matlockite PbFCl was studied in RPBE, where its calculated minimum vertical band gap equals 3.636 eV. When it is measured, the optical gap is 4.59 eV (single crystal, transmission edge).
HfSnS4 in P21/m, no. 11 was studied in WC (remark: doubtful: the gap is so narrow that the bands may be crossed or inverted), where its calculated minimum vertical band gap equals 0.562 eV.
A 2D sheet of Bi4O3Te3 was studied in PBE+D4, where its calculated minimum vertical band gap equals 0.573 eV.
Sr2ZrSnS6 in P-3m1, no. 164 (at 4.5 GPa) was studied in PBE, where its calculated minimum vertical band gap equals 0.214 eV.
monoclinic zirconium(IV) oxide in P21/c, no. 14 was studied in HSE06@PBE, where its calculated minimum vertical band gap equals 5.635 eV. As measured, it has a smallest direct gap of 5.3 eV (monoclinic, electron energy loss spectroscopy).
ordered ZnS0.6Te0.4 in R3m, no. 160 was studied in r²SCAN, where its calculated minimum vertical band gap equals 0.758 eV.
Within vdW-DF-cx, ordered PbZr0.5Ti0.5O3 in R3m, no. 160 is found to have a calculated minimum vertical band gap of 2.640 eV.
Within r²SCAN, BeLa2Sb2Te in P-6m2, no. 187 (at 1.5 GPa) is found to have a calculated minimum vertical band gap of 1.118 eV.
Within r²SCAN, LaLuAl2O6 in P4/mmm, no. 123 is found to have a calculated minimum vertical band gap of 3.914 eV.
Within HSE06@PBE, beta-bismuth(III) fluoride (-1.5% isotropic strain within the (001) plane) is found to have a calculated minimum vertical band gap of 5.912 eV.
TiSiC2 in R3m (+3.6% uniaxial strain along [0001], other dimensions held) was studied in PBEsol, where its calculated minimum vertical band gap equals 1.269 eV.
zinc telluride was studied in B3LYP, where its calculated minimum vertical band gap equals 2.566 eV. Experiment gives it a band gap of 2.25 eV (sphalerite, at Γ).
ordered WS1.75Se0.25 in P3m1, no. 156 (+0.8% isotropic strain within the (0001) plane) was studied in PBE, where its calculated minimum vertical band gap equals 1.243 eV.
vacancy-ordered double perovskite K2PtBr6 in Fm-3m was studied in GW (G0W0@PBEsol), where its calculated minimum vertical band gap equals 3.070 eV.
gallium monophosphide was studied in B3PW91, where its calculated minimum vertical band gap equals 2.722 eV. When it is measured, the smallest direct gap is 2.77 eV (E0 transition).
Within HSE06@PBE, tungsten(IV) oxide in P63/mmc, no. 194 is found to have a calculated minimum vertical band gap of 2.261 eV.
Within GW (G0W0@PBE), B2PN in P-4m2 (-2.4% biaxial strain in the (001) plane) is found to have a calculated minimum vertical band gap of 1.220 eV.
ordered Si0.5Ge0.5 in P-3m1, no. 164 was studied in PBEsol, where its calculated minimum vertical band gap equals 0.585 eV.
Within GW (G0W0@PBEsol), tetragonal bismuth(III) oxychloride in P4/nmm, no. 129 (at 2 GPa) is found to have a calculated minimum vertical band gap of 3.793 eV. In experiments on BiOCl (P4/nmm) at ambient pressure, the smallest direct gap is 3.5 eV (298 K, optical absorption).
Within PBE0@PBE, 2H-stannic sulfide is found to have a calculated minimum vertical band gap of 3.450 eV. In the lab, SnS2 (P-3m1) shows a smallest direct gap of 2.88 eV (CdI2 type, single crystal, forbidden direct transitions, optical absorption).
Within HSE06, LuOI in P4/nmm is found to have a calculated minimum vertical band gap of 4.443 eV.
ordered ZnTe0.25Se0.75 in P-43m, no. 215 (at 8 GPa) was studied in PBEsol+D3, where its calculated minimum vertical band gap equals 1.216 eV.
yttrium orthoniobate in Cmmm, no. 65 (at 3 GPa) was studied in LAK, where its calculated minimum vertical band gap equals 2.907 eV. Experimentally, YNbO4 (C2/c) at ambient pressure has a band gap of 4.1 eV (powder, absorption edge and luminescence excitation).
high quartz (silicon(IV) oxide) (-1% axial strain in the [0001] direction) was studied in HSE06@PBE, where its calculated minimum vertical band gap equals 7.771 eV. In experiments on unstrained SiO2 (P42/mnm), the optical gap is 8.75 eV (single crystal, 290 K, optical absorption threshold).